Simulation summary

WRh3 (10-10) surface (space group No. 194), 4.7 Å thick film | GGA-PBEsol | density of states N(E) averaged over approximately E_F ± 0.2 eV 1.495 states/eV per atom
CuBS2 (space group No. 122), Ru_Cu center, sublattice concentration 1/10 | vdW-DF-C09 | calculated widest band gap in the vicinity of the Fermi level 0.282 eV | calculated HOMO-LUMO energy gap ΔE_HL 0.282 eV [lab value: CuBS2 (I-42d): optical gap = 3.61 eV (at an unstated temperature, by diffuse reflectance, on a powder)]
Rh2CuSi (space group No. 225), Zn_Cu center, sublattice concentration 1/8 | r2SCAN-L | density of states N(E) averaged over approximately E_F ± 0.4 eV 0.381 states/eV per atom
Ir5Al (space group No. 65), Ag_Ir center (site 1 of 3), sublattice concentration 1/30 | r²SCAN | unit-cell parameter a 3.844 Å | unit-cell edge length b 11.63 Å | c-axis length 3.814 Å | doped-site bond distance d_avg, averaged over the 12 nearest neighbours 2.772 Å | volume change per atom 0.609 %
WRh4Pt4 (100) surface (space group No. 139), 8.2 Å thick film | r²SCAN | density of states N(E) averaged over approximately E_F ± 0.2 eV 1.482 states/eV per atom
nickel bismuthide (space group No. 63) | PBEsol+DMFT | largest screened d-shell local moment in the paramagnetic phase 0.075 Bohr magnetons | largest equal-time local magnetic moment of any d shell 0.960 Bohr magnetons | quasiparticle mass renormalization 1.333
Sr2PtZn7 (space group C222), Ni substituting for Zn (site 4 of 5), 1 in 21 | HSE | density of states N(E) averaged over approximately E_F ± 0.4 eV 0.420 states/eV per atom
Hf2TiNi2 (space group No. 71) | HSE | density of states N(E) averaged over approximately E_F ± 0.2 eV 0.744 states/eV per atom
MgNi (10-10) surface (space group No. 194), 8.6 Å thick film | GGA-PBEsol | surface energy 1.58 J m-2
Ti3Ni3PtBi4 (space group No. 8) | r²SCAN | heat of formation -0.38 eV/atom
PdSnTe4 (space group No. 10), Sn_i^0 center, periodic cell with 24 atoms | MS0 | density of states N(E) averaged over approximately E_F ± 0.4 eV 0.467 states/eV per atom
Be3CuSe2Te2 (space group No. 5) | r²SCAN | reflectivity at 589 nm 13.70 % | n(589 nm) 2.101 | extinction coefficient κ (λ = 589 nm) 0.350 | n(193 nm) 2.592 | extinction coefficient κ (λ = 193 nm) 2.332
Sr2Ca2Mg (space group I4/mmm), (110) surface, 11.7 Å film | HSE | density of states N(E) averaged over approximately E_F ± 0.2 eV 0.837 states/eV per atom
Rb2AuCl (space group No. 166), Se_Cl center, sublattice concentration 1/7 | EV93 (remark: doubtful: differences from other cells or methods may come from unequal k-meshes, smearings or other settings) | largest local spin magnetic moment μ_spin 0.504 Bohr magnetons
Sc2PdCuAl4 (space group Amm2), (110) surface, 8.8 Å film | rev-vdW-DF2 | density of states N(E) averaged over approximately E_F ± 0.2 eV 0.620 states/eV per atom
germanium phosphide (space group No. 164), ultrathin sheet, 3-layer slab | rev-vdW-DF2 | nearest-neighbor distance averaged over all atoms 2.369 Å | distance between the outermost atomic planes 18.70 Å | average spacing between adjacent layers 7.060 Å